Computed values

r2SCAN run on Y0.508Sc0.492N (Fm-3m), random solid solution finished: volume = 13.1 Å3/atom
r²SCAN+rVV10 run on Mo0.933Si0.067Te2 (P63/mmc), random alloy finished: volume = 25.8 Å3/atom
r2SCAN run on Cr0.5Mo0.5P4 (C2/c), random solid solution finished: volume = 15.8 Å3/atom
r2SCAN run on In6O12Te (R-3) finished: volume = 12.3 Å3/atom
r2SCAN run on Zn0.625Ni0.375O (P63mc), random alloy (remark: The cell didn't keep the structure that is given, since it was strained by 4%, so its values are those of a distorted form) finished: volume = 11.6 Å3/atom
r2SCAN run on GaInO7Zn4 (P6_3/mmc) finished: volume = 11.8 Å3/atom
r2SCAN run on γ-O2Te finished: volume = 15.8 Å3/atom; vs experiment: volume = 15.23 Å³/atom (diffraction)
r²SCAN+rVV10 run on Sr0.5Ca1.5N (R-3m), random solid solution finished: volume = 25.1 Å3/atom